Se3TaTeW [Imm2], neutral antisite selenium on the tellurium sublattice, periodic cell with 24 atoms by HSE03 -> density of states within about 0.4 eV of the Fermi energy 0.354 states/eV per atom
Pd2InO4 [C2/c], Sn substituting for In, 1 in 4 by PBEsol -> density of states within about 0.4 eV of the Fermi energy 0.217 states/eV per atom
Ge2Si3C3 [Pm], N substituting for C (site 1 of 3), 1 in 12 by r²SCAN+SOC -> density of states within about 0.4 eV of the Fermi energy 0.162 states/eV per atom
Al4CoRh2 [P4/mmm], silver dopant on a rhodium site (site 1 of 2), 1/8 substitution by HISS -> density of states within about 0.4 eV of the Fermi energy 0.275 states/eV per atom
Hf2S4Se2Ta [P3m1], neutral antisite selenium on the tantalum sublattice, periodic cell with 36 atoms by HSE06 -> density of states within about 0.4 eV of the Fermi energy 0.168 states/eV per atom
IrMoO6 [P4/mnc], platinum dopant on an iridium site, 1/4 substitution by PBEsol -> density of states within about 0.4 eV of the Fermi energy 0.415 states/eV per atom
WV2O6 [P42/mnm] by SOGGA -> density of states within about 0.4 eV of the Fermi energy 0.514 states/eV per atom, electron spin polarization in an energy window around EF 77.29 %, maximum site-projected spin moment 1.691 μ_B; vs lab value: ordered moment = 0.9 μB (for V, neutron powder diffraction)
Sc8C3Se3O [R-3m], B substituting for C, 1 in 6 by r²SCAN+SOC -> density of states within about 0.4 eV of the Fermi energy 0.350 states/eV per atom